manganese silicon telluride in P-31c, at a pressure of 6 GPa
functional: DFT (LDA)
remark: not the ground state
density of states within about 0.4 eV of the Fermi level: 0.700 states/eV per atom
spin polarisation near the Fermi level: -22.26 %
largest spin moment on one atom: 3.127 μB
experimental value: Mn3Si2Te6 (P-31c) at ambient pressure: ordered moment = 4.2 μB (single crystal, for Mn, 4 K, single-crystal neutron diffraction)

AgNiIn2 in P3m1
functional: DFT-PBEsol
remark: doubtful: the k-mesh, or the interpolation on it, may be too coarse
density of states within about 0.2 eV of the Fermi level: 0.521 states/eV per atom
mean Fermi velocity: 5.604 10⁵ m/s

Sc₂S₂Te in I4/mmm
functional: DFT (LDA)
remark: doubtful: it includes the strain energy of another functional's geometry
formation energy: -1.55 eV/atom

LiScTe₂ (lithium scandium telluride) in Pnnm
functional: DFT (LDA)
remark: doubtful: it includes the strain energy of another functional's geometry
energy relative to the P-3m1 order: 35.04 meV/atom

Mg₂Ge₅ZnO₈ in P4mm, at a pressure of 1.5 GPa
functional: B3LYP
onset of strong absorption (10 per μm): 4.190 eV
reflectance at 589 nm: 15.56 %
refractive index at 589 nm: 2.303
extinction coefficient at 589 nm: 0.000
refractive index at 193 nm: 2.493
extinction coefficient at 193 nm: 1.353

Magnéli phase purple tungsten oxide, biaxial ε∥ = +1.5%, (001) plane
functional: MS-PBEl
density of states within about 0.4 eV of the Fermi level: 0.189 states/eV per atom

Ti₂VSSe₅ in P3m1
functional: rev-vdW-DF2
density of states within about 0.2 eV of the Fermi level: 0.415 states/eV per atom
spin polarisation near the Fermi level: 28.26 %
largest spin moment on one atom: 1.084 μB

Sc₅HfLi₄ intermetallic in P4/mmm
functional: DFT-PBEsol
volume: 20.9 Å³/atom

Cd5S4Se in I4/m, +1% uniaxial strain along [001]
functional: HSE03
computed band gap: 0.77 eV

InPSTe2 in Imm2
functional: DFT-HSE06
remark: doubtful: it includes the strain energy of another functional's geometry
formation energy: 0.12 eV/atom

RuGa intermetallic in Immm
functional: PET-MAD-S 1.6 (machine-learned potential)
shear modulus (Hill average): 68.55 GPa
Young's modulus (Hill average): 182.8 GPa
Poisson's ratio (Hill average): 0.333
longitudinal speed of sound in a polycrystal: 5.250 km/s
transverse speed of sound in a polycrystal: 2.626 km/s
elastic Debye temperature: 361.6 K

inverse spinel dimagnesium titanate in Imma, biaxial ε∥ = -1.5%, (010) plane
functional: DFT-PBEsol
lattice constant a: 5.841 Å
lattice constant b: 6.016 Å
lattice constant c: 8.346 Å
density: 3.635 g/cm³
mean distance to the nearest neighbour: 1.955 Å
shortest distance from Mg to its first shell of neighbours: 1.950 Å
experimental value: unstrained Mg2TiO4 (cubic, Fd-3m): density = 3520 kg/m³

CoAu₃In₄ intermetallic in P-3m1
functional: PET-OMat-S (machine-learned potential)
bulk modulus: 78 GPa

BaSr₂S₃ (barium strontium sulfide) in C2/c
functional: TASK
hole mass (harmonic mean over directions): 0.669 m_e

LaSc₃As₄S₄ in Pm
functional: DFT-HSE06
computed smallest direct gap: 0.914 eV

La₂Ir₄GeSn₃ in P-4m2
functional: PET-MAD-S 1.6 (machine-learned potential)
formation energy: -0.68 eV/atom

Ag₇Al₃ intermetallic in C2/m
functional: SevenNet-l3i5 (machine-learned potential)
remark: without LO-TO splitting
highest zone-center phonon frequency: 217 cm-1

CsRbK₂Sr₄Bi₄ in I4mm, biaxial ε∥ = -1.6%, (001) plane
functional: PET-OMAD-S+D3(BJ) (machine-learned potential)
energy relative to the unstrained cell: 1.860 meV/atom
mean in-plane stress, positive in tension: -0.416 GPa

Pd5AuSn3 in P63/mcm, at 7.5 GPa
functional: DFT-HSE06
computed band gap: 0.00 eV

NaLaRu₂O₆ (sodium lanthanum ruthenium oxide) in P4/mmm
functional: SevenNet-l3i5 (machine-learned potential)
formation energy: -1.65 eV/atom

LaNiIn intermetallic in P-62m
functional: DFT-r2SCAN
formation energy: -0.52 eV/atom

Re3Ir in Pm-3m, +1% biaxial strain in the (001) plane
functional: DFT-r2SCAN
volume: 14.7 Å³/atom

Na₂PtS₂ (sodium platinum sulfide) in Immm, uniaxial strain ∥ [010]: -1.6%
functional: DFT-PBEsol
volume: 19.5 Å³/atom

FeF2 in I4/mmm
functional: DFT (LDA)
density of states within about 0.4 eV of the Fermi level: 0.925 states/eV per atom
largest spin moment on one atom: 3.512 μB
experimental value: FeF2 (rutile, P42/mnm): ordered moment = 3.93 μB (single crystal, for Fe, high-energy nonresonant magnetic x-ray diffraction)

Co₂MgSi (cobalt magnesium silicide) in Fm-3m
functional: vdW-DF
volume: 12.1 Å³/atom

Mn₅Fe₂Pt₃ intermetallic in P4/mmm
functional: DFT-HSE06
net magnetic moment: 2.10 μB/atom

Cs₂LiRuC₆N₆ in Fm-3m
functional: SCAN+rVV10
density of states within about 0.4 eV of the Fermi level: 0.257 states/eV per atom
spin polarisation near the Fermi level: -86.82 %
largest spin moment on one atom: 0.688 μB

SrCaInN in Cmcm
functional: r2SCAN+SOC
density of states within about 0.2 eV of the Fermi level: 0.287 states/eV per atom

VPtGa in Cmcm
functional: DFT-PBEsol
transverse speed of sound in a polycrystal: 2.057 km/s
elastic Debye temperature: 284.9 K

Cu₂CoSe₃ (copper cobalt selenide) in Pmmn
functional: DFT-r2SCAN
reflectance at 589 nm: 49.51 %
refractive index at 589 nm: 1.865
extinction coefficient at 589 nm: 2.563
refractive index at 193 nm: 1.623
extinction coefficient at 193 nm: 1.547

TaVAl₆ intermetallic in Cmmm, biaxial ε∥ = +1%, (010) plane
functional: PET-OMat-S (machine-learned potential)
energy relative to the unstrained cell: 2.875 meV/atom
mean in-plane stress, positive in tension: 2.902 GPa

CoGe2 in C2/m, +2% biaxial strain in the (001) plane
functional: DFT-PBEsol
density of states within about 0.2 eV of the Fermi level: 0.522 states/eV per atom
energy relative to the unstrained cell: 7.986 meV/atom
mean in-plane stress, positive in tension: 4.274 GPa